DFT results

crystal, symmetry, case, expt., theory, remark, result
Rb2KPdF6, I4/m, "neutral K-on-Rb antisite, 30-atom cell", -, DFT-PBEsol, -, density of states within about 0.4 eV of the Fermi level 0.304 states/eV per atom
Ag₄Mg₆Ba, #187, "V_{Mg}× (11-fold site), supercell size: 33 atoms", -, hybrid DFT (HSE06), -, density of states within about 0.4 eV of the Fermi level 0.462 states/eV per atom
CrPt3, I4/mmm, "Co substituting for Pt (site 1 of 2), 1 in 24", -, DFT (r2SCAN), -, density of states within about 0.4 eV of the Fermi level 0.952 states/eV per atom; spin polarisation near the Fermi level -3.36 %; net spin moment of the cell 3.777 μB; largest spin moment on one atom 3.238 μB
Ga₃AgBa₂, #69, "Hf_{Ba} (next to 2 Ag and 10 Ga), 1 out of 8", -, DFT (LDA), -, density of states within about 0.4 eV of the Fermi level 0.525 states/eV per atom
YRhP, I41md, -, -, optB88-vdW, -, density of states within about 0.4 eV of the Fermi level 0.542 states/eV per atom
Nb4AsP3, Cm, "Sb substituting for As (site 1 of 2), 1 in 4", -, BEEF-vdW, "doubtful: the average over energy may be far from the value at the Fermi level itself, and can even change the other way", density of states within about 0.4 eV of the Fermi level 0.311 states/eV per atom
CrTi₂Zr₂N₅, #139, "V_{N}× (next to 1 Cr, 1 Ti and 4 Zr), supercell size: 50 atoms", -, DFT (r2SCAN), -, density of states within about 0.4 eV of the Fermi level 0.369 states/eV per atom; spin polarisation near the Fermi level 5.91 %; net spin moment of the cell 14.85 μB; largest spin moment on one atom 2.845 μB
Y2Au3Al4Sn, C222, "Zn substituting for Al (site 1 of 3), 1 in 12", -, BEEF-vdW, -, density of states within about 0.4 eV of the Fermi level 0.348 states/eV per atom
ScBaO₃, #221, "Hf_{Sc}, 1 out of 8", -, hybrid DFT (HSE06), -, density of states within about 0.4 eV of the Fermi level 0.740 states/eV per atom
Al₈Cu₂Ag₂PtNi₃, #42, -, -, DFT (r2SCAN), -, density of states within about 0.4 eV of the Fermi level 0.279 states/eV per atom; energy of mixing from Pt2AgCuAl4 and Ni2AgCuAl4 in the Pmm2 structure -4.574 meV/atom
TaEuBa₂O₆, #87, -, -, DFT-PBEsol, -, density of states within about 0.4 eV of the Fermi level 0.664 states/eV per atom; spin polarisation near the Fermi level 100 %; largest spin moment on one atom 6.007 μB
PtSn₂VS₇Te, #8, -, -, DFT (r2SCAN), -, density of states within about 0.4 eV of the Fermi level 0.349 states/eV per atom; spin polarisation near the Fermi level 42.49 %; largest spin moment on one atom 1.631 μB; energy of mixing from Sn3PtS7Te and V3PtS7Te in the R3m structure 37.53 meV/atom
Ge3Si4C3, Cm, -, -, HSE12, -, density of states within about 0.4 eV of the Fermi level 0.070 states/eV per atom
V₃Zr₃C, #227, "Si_{C}, 1 out of 4", -, DFT (LDA), -, density of states within about 0.4 eV of the Fermi level 1.276 states/eV per atom
W2B, I4/mcm, "Nb substituting for W, 1 in 16", -, r²SCAN+SOC, -, density of states within about 0.4 eV of the Fermi level 0.484 states/eV per atom
NiCuTl₂F₆, #123, "V_{F}× (next to 1 Cu and 1 Ni), supercell size: 30 atoms", -, DFT-PBEsol, not the ground state, density of states within about 0.4 eV of the Fermi level 0.238 states/eV per atom; spin polarisation near the Fermi level 1.23 %; net spin moment of the cell 4.5 μB; largest spin moment on one atom 1.611 μB
IrGe₄, #152, "Na_{Ge} (site 2 of 3), 1 out of 24", -, DFT-PBEsol, -, density of states within about 0.4 eV of the Fermi level 0.302 states/eV per atom
CaAg5In, I-4m2, "neutral Ca vacancy, 28-atom cell", -, GAM, -, density of states within about 0.4 eV of the Fermi level 0.349 states/eV per atom
AgPt₃Mo₄, #35, "Mo_{Ag}×, supercell size: 32 atoms", -, DFT (r2SCAN), -, density of states within about 0.4 eV of the Fermi level 0.589 states/eV per atom
Pd₂Rh₅Ru, #139, "Pd_{Rh}× (next to 4 Pd, 6 Rh and 2 Ru), supercell size: 32 atoms", -, r²SCAN+D3(BJ), -, density of states within about 0.4 eV of the Fermi level 1.230 states/eV per atom
ScTe, #129, -, -, HISS, -, density of states within about 0.4 eV of the Fermi level 0.507 states/eV per atom
Mo₃Nb₂Hf₃C₄, #156, "Ta_{Nb} (next to 3 Hf, 3 Mo and 6 Nb), 16.7% Ta doping", -, SG4, -, density of states within about 0.4 eV of the Fermi level 0.694 states/eV per atom
CrLa₂CaO₆, #148, "W_{Cr}, 1 out of 4", -, N12, -, density of states within about 0.4 eV of the Fermi level 0.274 states/eV per atom; spin polarisation near the Fermi level 100 %; net spin moment of the cell 8 μB; largest spin moment on one atom 2.401 μB
In₂Y₆NO, #225, "V_{Y}×, supercell size: 40 atoms", -, SOGGA, -, density of states within about 0.4 eV of the Fermi level 0.489 states/eV per atom
WB, C2/c, "Br substituting for B, 1 in 14", -, hybrid DFT (HSE06), -, density of states within about 0.4 eV of the Fermi level 0.282 states/eV per atom
Ti2PtCuAl2, P-6m2, "Hf substituting for Ti, 1 in 16", -, DFT-PBEsol, -, density of states within about 0.4 eV of the Fermi level 0.746 states/eV per atom
K3ZnF6, I4/m, "neutral Li interstitial, 30-atom cell", -, DFT (LDA), -, density of states within about 0.4 eV of the Fermi level 0.656 states/eV per atom
AuTa₄C₂As, #187, "Si_{As}, 1 out of 4", -, MS0, -, density of states within about 0.4 eV of the Fermi level 0.353 states/eV per atom
Ti₅Si₃, #193, -, -, DFT (LDA), -, density of states within about 0.4 eV of the Fermi level 0.739 states/eV per atom
MnNb₅, #123, "V_{Nb}× (next to 4 Mn and 10 Nb), supercell size: 24 atoms", -, DFT (r2SCAN), -, density of states within about 0.4 eV of the Fermi level 1.058 states/eV per atom
ZnPtBa, #194, "Al_{Zn}, 25% Al doping", -, DFT-PBEsol, -, density of states within about 0.4 eV of the Fermi level 0.520 states/eV per atom
B1 CrN, -, -, "ordered moment = 2.4 μB (for Cr, in the orthorhombic phase below the Néel point, by neutron diffraction)", HSE03, not the ground state, density of states within about 0.4 eV of the Fermi level 0.076 states/eV per atom; spin polarisation near the Fermi level 85.17 %; largest spin moment on one atom 2.682 μB